Calculated properties

At the LAK level, Ca3Fe2Si3O12 [Ia-3d] shows an a-axis lattice constant of 12.119 angstrom. Measurements on Ca3Fe2Si3O12 (Ia-3d) find a = 12.048 Å (andradite).
According to PBE0, HfGeO4 [I41/a] has an a-axis lattice constant of 4.852 angstrom and a lattice constant c of 10.509 angstrom. As measured, HfGeO4 (I41/a) has a = 4.862, c = 10.497 Å.
According to B3LYP, KBOC [R3m, #160] has an a-axis lattice constant of 10.127 angstrom and a lattice constant c of 9.067 angstrom. Experiment gives it a = 10.075, c = 8.864 Å (296 K, diffraction).
At the HSEsol level, disodium metasilicate [Cmc2<sub>1</sub>, #36] shows an a-axis lattice constant of 10.465 angstrom, a unit cell dimension b of 6.041 angstrom and a lattice constant c of 4.772 angstrom. As measured, it has a = 10.43, b = 6.02, c = 4.81 Å (diffraction, on the paper's own axes).
According to B3LYP, CoPS3 [C2/m] (remark: it relaxed far from the starting structure) has an a-axis lattice constant of 6.036 angstrom, a unit cell dimension b of 10.466 angstrom, a lattice constant c of 11.159 angstrom and a unit-cell angle β of 103.39 °. In the lab, CoPS3 (C2/m) shows a = 5.844, b = 10.127, c = 6.562 Å (monoclinic C2/m, diffraction, on the paper's own axes).
At the BLYP level, C15 Al<sub>2</sub>Sc [Fd-3m, #227] shows an a-axis lattice constant of 7.649 angstrom. Experimentally, Al2Sc (Fd-3m) has a = 7.579 Å (MgCu2 type).
At the PBE0 level, tetragonal barium dioxide shows an a-axis lattice constant of 3.803 angstrom and a lattice constant c of 6.855 angstrom. When BaO2 (I4/mmm) is measured, a = 3.78 Å (diffraction).
At the optB86b-vdW level, GeNa<sub>2</sub>S<sub>4</sub>Sr [R3c, #161] shows an a-axis lattice constant of 23.519 angstrom and a lattice constant c of 6.933 angstrom. Experiment gives it a = 23.543, c = 6.946 Å (296 K, diffraction).
According to optB88-vdW, Ba<sub>3</sub>Gd<sub>2</sub>P<sub>4</sub>S<sub>16</sub> [Pbcn, #60] has an a-axis lattice constant of 19.176 angstrom, a unit cell dimension b of 10.305 angstrom and a lattice constant c of 12.708 angstrom. In experiments on it, a = 19.127, b = 10.28, c = 12.648 Å (293 K, diffraction, on the paper's own axes).
According to BEEF-vdW, lutecium [P6<sub>3</sub>/mmc, #194] has an a-axis lattice constant of 3.516 angstrom and a lattice constant c of 5.476 angstrom. As measured, it has a = 3.51, c = 5.56 Å (hexagonal).
At the r2SCAN+D3 level, cubic tricobalt tetraoxide (remark: D3 may have made this false) shows an a-axis lattice constant of 8.024 angstrom. In experiments on it, a = 8.076 Å (cubic spinel, powder XRD).
According to vdW-DF2, calcite-type cadmium(II) carbonate has an a-axis lattice constant of 5.067 angstrom and a lattice constant c of 16.705 angstrom. As measured, it has a = 4.912, c = 16.199 Å (otavite).